Calculated properties

ZrTaSnS6 [P3m1], at 3 GPa; TM; density of states N(E) averaged over approximately EF ± 0.2 eV 0.280 states/eV per atom
MgO [P42/mnm]; LDA; atomic volume 12.0 Å³/atom [lab value: MgO (Fm-3m): volume = 9.35 Å³/atom (300 K, diffraction)]
CaCuO2 [P4/mmm], ε = +2% along [100], all other strain components zero; r²SCAN; lowest zone-center optical phonon frequency (negative if imaginary) 136.0 cm⁻¹
K4H2ClBr [P2/m], +3% biaxial strain in the (001) plane; HSE06+BSE; Eb (lowest direct exciton) 1.116 eV; photon energy of the first optically allowed exciton resonance 3.517 eV; index of refraction at 589 nm (excitons included) 1.884
SeOF2 [P1], at 1 GPa; HSE06+D3(BJ); calculated energy gap 5.73 eV
V2Pt3Ir3 [P-6m2]; LDA (VWN); calculated energy gap 0.00 eV
Mg2AsI [R3m]; r²SCAN; formation energy -0.87 eV per atom
Zn6TeS4Se [Cm]; r²SCAN; ε(0) 9.1
Ga2AlPAs2 [P3m1]; GGA-PBEsol; CBM effective mass 0.07 mₑ
NaO3 [P21]; HISS (remark: doubtful: it relaxed to a cell whose proportions differ from the given one's by over 8%); lowest zone-center optical phonon frequency (negative if imaginary) -282.0 cm⁻¹
InMoO4F [C2/m]; r2SCAN+rVV10 (remark: doubtful: it relaxed to a cell whose proportions differ from the given one's by over 8%); calculated energy gap 4.40 eV
Cd3Mg2S4Te [R3m]; r²SCAN; D_calc 4.063 g cm⁻³; average nearest-neighbour interatomic distance 2.521 Å; a 4.202 Å; cell length c 51.46 Å; Mg-site bond length averaged over the 4 nearest neighbours 2.571 Å